DFT results

## GdMgB5O10 in P21/c
HSE06 results
calculated band gap: 7.8 eV

## nadorite (PbSbO₂Cl)
HSE06 results
calculated band gap: 2.8 eV

## LiPaCS in R-3m
HSE06 results
calculated band gap: 1.1 eV

## Mo₃Al₂GeSi₃ in #5
HSE06 results
calculated band gap: 0.0 eV

## CrB₆H₁₆ in #2
HSE06 results
calculated band gap: 3.3 eV

## Ba₃Hf₂Se₇ (barium hafnium selenide) in #139
HSE06 results
calculated band gap: 1.0 eV

## PdTe₂ (palladium telluride) in #36
HSE06 results
calculated band gap: 0.0 eV
experiment: PdTe2 (P-3m1): band gap 0 eV (a metal, no gap)

## LiYBr₄ (lithium yttrium bromide) in #10
HSE06 results
calculated band gap: 4.1 eV

## Ba₂Ni₂Ga₃ intermetallic in #12
r2SCAN results
calculated band gap: 0.0 eV

## BaTcH₉ (barium technetium hydride) in #194
HSE06 results
calculated band gap: 4.5 eV

## K₂ScPaTe₄ (potassium scandium protactinium telluride) in #10
HSE06 results
calculated band gap: 0.0 eV

## Bi2CuS3 in P-1
HSE06 results
calculated band gap: 0.7 eV